At the DD-r2SCANH level, octafluoronaphthalene (C10F8) shows a theoretical smallest direct gap of 5.886 eV.
According to PBEsol+SOC, Fe7Ge (I4/mmm) has a density of states within about 0.2 eV of the Fermi level of 0.891 states/eV per atom, a largest spin moment on one atom of 2.427 μB and a largest orbital moment on one atom, in size of 0.062 μB.
At the DFT (r2SCAN) level, Na4Si3Ge (Pmm2) (biaxial ε∥ = -1%, (010) plane) shows a longest distance from Na to its first shell of neighbours of 3.784 Å and a strain normal to the (010) plane of 0.653 %.
According to PET-OMat-S (machine-learned potential), Ir2Pt3Cu2 (R3m) has an elastic constant C44 of 71.98 GPa, a Poisson's ratio (Hill average) of 0.333, a longitudinal speed of sound in a polycrystal of 4.347 km/s, a transverse speed of sound in a polycrystal of 2.174 km/s and an elastic Debye temperature of 298.7 K.
At the DFT (r2SCAN) level, Sr4CaTe5 (R-3m) (using the Ba4CaTe5 cell parameters) shows a mean distance to the nearest neighbour of 3.454 Å and a mean distance from the Sr site to its 6 nearest neighbours of 3.485 Å.
According to DFT (LDA), ilmenite-type ZnSnO3 (R-3) has a hole mass (harmonic mean over directions) of 2.077 m_e.
According to DFT (LDA), NbMoRuCo (F-43m) has a theoretical band gap of 0.00 eV.
According to DFT (r2SCAN), Pd5AuBi4 (Immm) (+2.25% shear strain between [010] and [001]) has a mean distance to the nearest neighbour of 2.802 Å, a shortest distance from Bi to its first shell of neighbours of 2.790 Å and a longest distance from Bi to its first shell of neighbours of 3.025 Å.
According to hybrid DFT (HSE06), In5P2As3 (I-4m2) has a theoretical band gap of 0.76 eV. Experimentally, In5P2As3 (alloy, F-43m) has a band gap of 0.79 eV (film, 77 K, photoluminescence).
At the hybrid DFT (HSE06) level, Na3Ag3Zn2NiO6 (P31m) shows a largest spin moment on one atom of 1.940 μB.
According to DFT (r2SCAN), ZrTiMoO6 (Cm) (using the HfZrMoO6 cell parameters) has a mean distance to the nearest neighbour of 2.029 Å and a mean distance from the Ti site to its 7 nearest neighbours of 2.119 Å.
According to hybrid DFT (HSE06), orthorhombic PbO has an onset of strong absorption (10 per μm) of 3.501 eV, a reflectance at 589 nm of 19.69 %, a refractive index at 589 nm of 2.595, an extinction coefficient at 589 nm of 0.000, a refractive index at 193 nm of 1.882 and an extinction coefficient at 193 nm of 1.552. In experiments on it, the refractive index is 2.61 (mineral optics).
At the hybrid DFT (HSE06) level, kyanite (Al2SiO5) (P-1) ((100) plane strained biaxially by -3.6%, remaining dimensions unchanged) shows a theoretical band gap of 8.42 eV. In experiments on unstrained Al2SiO5 (kyanite, P-1), the band gap is 9.4 eV (300 K, normal-incidence specular reflectance).
At the DFT (LDA) level, LaFeCN (P4/nmm) (at 10 GPa) shows a density of states within about 0.2 eV of the Fermi level of 0.383 states/eV per atom.
According to DFT (r2SCAN), Zn2SbFe3O8 (R-3m) has a net moment of 0.93 μB/atom.
According to SCAN+rVV10, Sr2MgSe3 (Immm) has a theoretical smallest direct gap of 2.789 eV.